compound & space group & case & functional & remark & result & experiment \\
\hline
hexagonal Fe$_6$Si$_2$B & P$\bar{6}$2m & (30$\bar{3}$1) surface plane & r2SCAN meta-GGA & - & surface energy 2.40 J/m2 & - \\
D019 WIr3 & P63/mmc & - & r2SCAN meta-GGA & - & formation energy -0.37 eV/atom & - \\
orthorhombic Sr$_2$PtZn$_3$ & Fmmm & - & r2SCAN meta-GGA & - & formation energy -0.49 eV/atom & - \\
baddeleyite-type niobium(V) oxynitride & P2$_1$/c & - & optB86b-vdW & - & volume 10.7 Å³/atom & volume = 10.65 Å³/atom (diffraction) \\
tetragonal copper aluminium ditelluride & I$\bar{4}$2d & - & HSE06+D3 & - & calculated least direct gap 2.26 eV; density 5.46 g/cm³; energy above competing phases -46 meV/atom & band gap = 2.06 eV, density = 5.5 g/cm³ (chalcopyrite) \\
trigonal terbium oxide selenide & P$\bar{3}$m1 & - & HSE06 hybrid DFT & 4f levels left out & calculated band gap 3.13 eV & - \\
monoclinic Sr$_2$Ge$_3$O$_8$ & C2/m & - & r2SCAN0, of the electrons alone, at long wavelengths & - & birefringence 0.064; refractive index 1.773 & - \\
TaAu4 & I4/m & - & r2SCAN meta-GGA & - & bulk modulus 184 GPa & - \\
AlZnGd₃S₇ & P6₃, hexagonal & - & r2SCAN meta-GGA & - & bulk modulus 57 GPa & - \\
Ag2CdSiS4 & Pna21 & - & r2SCAN meta-GGA & - & formation energy -0.58 eV/atom & - \\
InRhF6 & R-3 & - & HSE06 hybrid DFT & - & lattice thermal conductivity along a at 300 K by the Boltzmann equation in HSE06 6.92 W/(m K); lattice thermal conductivity along b at 300 K by the Boltzmann equation in HSE06 6.92 W/(m K); lattice thermal conductivity along c at 300 K by the Boltzmann equation in HSE06 10.72 W/(m K); free path beyond which half of the heat is carried at 300 K by the Boltzmann equation in HSE06 31.1 nm; mean lattice thermal conductivity with one isotope of each element at 300 K by the Boltzmann equation in HSE06 8.19 W/(m K); share of the heat-carrying phonons' scattering that is by four-phonon collisions at 300 K by the Boltzmann equation in HSE06 11.2 % & - \\
monoclinic Mg$_4$ZnSe$_5$ & P2$_1$ & (001) surface plane & r2SCAN meta-GGA & - & surface energy 0.47 J/m2 & - \\
orthorhombic RuGa$_2$ & Fddd & temperature: 300, grain: 20, mass of: Ga, mass: 16.0 & Boltzmann equation in the hybrid HSE06, with Ga's mass set to 16 & - & share of the lattice thermal conductivity that is tunnelling between modes at 300 K by the Boltzmann equation in HSE06, with one element's mass changed 2.50 %; share of the heat-carrying phonons' scattering that is by four-phonon collisions at 300 K by the Boltzmann equation in HSE06, with one element's mass changed 4.2 %; free path beyond which half of the heat is carried at 300 K by the Boltzmann equation in HSE06, with one element's mass changed 47.9 nm; lattice thermal conductivity along a at 300 K by the Boltzmann equation in HSE06, with one element's mass changed 11.81 W/(m K); lattice thermal conductivity along b at 300 K by the Boltzmann equation in HSE06, with one element's mass changed 11.47 W/(m K); lattice thermal conductivity along c at 300 K by the Boltzmann equation in HSE06, with one element's mass changed 17.40 W/(m K) & - \\
Ti3Nb2Mo & P21/m & (10-1) surface & r2SCAN meta-GGA & - & surface energy 2.16 J/m2 & - \\
orthorhombic K$_2$NaGaAs$_2$ & Ibam & - & r2SCAN+rVV10 & - & shear modulus 16 GPa; Young's modulus 39 GPa & - \\
NaDyPb6 & P4/mmm & - & r2SCAN meta-GGA & - & formation energy -0.28 eV/atom & - \\
rhombohedral Li$_7$NbO$_6$ & R3 & - & HSE06 hybrid DFT & - & calculated least direct gap 5.61 eV & - \\
trigonal Mg$_3$SeS$_2$ & P$\bar{3}$m1 & temperature: 600, bands: hse06, carriers: holes, doping: 19 & perturbation theory (r2SCAN) & - & electronic permittivity, as AMSET was given it 5.2 & - \\
monoclinic BeAl$_2$SiN$_4$ & Pc & - & r2SCAN meta-GGA & - & electronic permittivity by r2SCAN 4.23 & - \\
ScMoSi & Pnma & - & anisotropic Eliashberg theory in r2SCAN & - & superconducting temperature by anisotropic Eliashberg theory in r2SCAN, with any correction for spin-orbit coupling 0.0 K & - \\
orthorhombic CaAu$_2$Al & Pnma & - & r2SCAN meta-GGA & - & shear modulus 29 GPa; Young's modulus 78 GPa & - \\
cubic ZnSc$_2$S$_4$ & Fd$\bar{3}$m & - & Boltzmann equation in r2SCAN & - & share of the lattice thermal conductivity that is tunnelling between modes at 300 K by the Boltzmann equation in r2SCAN 3.75 %; ratio of the best direction's lattice thermal conductivity to the worst's at 300 K by the Boltzmann equation in r2SCAN 1.00; lattice thermal conductivity in its worst direction at 300 K by the Boltzmann equation in r2SCAN 9.05 W/(m K); mean width of the phonons, as a share of their frequency, at 300 K by the Boltzmann equation in r2SCAN 1.52 %; mean lattice thermal conductivity in r2SCAN at 300 K 9 W/(m K) & - \\
orthorhombic germanium(IV) oxide & Fdd2 & - & HSE06, with r2SCAN's spin-orbit correction & - & calculated band gap in the photodiode 5.35 eV & - \\
D019 Fe$_3$Ge & P6$_3$/mmc & (10$\bar{1}$0) surface plane & r2SCAN meta-GGA & - & work function 4.65 eV & - \\
Cu3AsSe4 & I-42m & - & isotropic Eliashberg theory in r2SCAN & - & superconducting temperature by isotropic Eliashberg theory 0.0 K & - \\
rhombohedral Sr$_2$PtGa & R3m & - & the Boltzmann equation for a metal (on r2SCAN's electron-phonon coupling, with PBEsol's spin-orbit correction) & - & mean free path of electrons at 300 K in r2SCAN, with any correction for spin-orbit coupling 6.6 nm; phonon-limited resistivity at 300 K in r2SCAN, with any correction for spin-orbit coupling 27.42 μΩ cm; resistivity at 300 K of a square wire 8 nm wide in r2SCAN, with any correction for spin-orbit coupling 39.0 μΩ cm; Drude lifetime of the electrons at 300 K in r2SCAN, with any correction for spin-orbit coupling 10.4 fs; ratio of the highest to the lowest resistivity by direction 1.67; phonon-limited resistivity at 300 K along the best direction 23.74 μΩ cm & - \\
HoCoGe & Pnma & - & r2SCAN meta-GGA & 4f moments left out & largest atomic moment 1.28 μB; magnetisation 0.00 T; size of the spin polarisation at Fermi level 0.00 %; lead of parallel spins over the best other order -65 meV per magnetic atom & saturation moment per atom = 2.833 μB (polycrystal, 5 K, SQUID magnetization at 5 T) \\
orthorhombic yttrium orthochromite & Pnma & - & r2SCAN meta-GGA & - & net magnetic moment 0.00 μB/atom & - \\
monoclinic double perovskite Sr$_2$ScNbO$_6$ & - & - & r2SCAN+rVV10 & - & volume 13.0 Å³/atom & - \\
orthorhombic Cd$_3$Zr$_2$O$_7$ & Cmc2$_1$ & (001) surface plane & r2SCAN meta-GGA & - & surface energy 1.21 J/m2 & - \\
cubic SrPt$_2$ & Fd$\bar{3}$m & (331) surface plane & r2SCAN+rVV10 & - & work function 3.19 eV & - \\
orthorhombic calcium scandium oxide & Pnma & temperature: 300 & Boltzmann equation in r2SCAN & - & mean lattice thermal conductivity at 300 K by the Boltzmann equation in r2SCAN 6.98 W/(m K); lattice thermal conductivity in r2SCAN at 300 K in the worst direction 4.77 W/(m K); ratio of the lattice thermal conductivity in r2SCAN at 300 K in the best direction to that in the worst 2.37; mean width of the phonons, as a share of their frequency, in r2SCAN at 300 K 1.8 %; share of the lattice thermal conductivity that is tunnelling between modes at 300 K by the Boltzmann equation in r2SCAN 9.77 % & - \\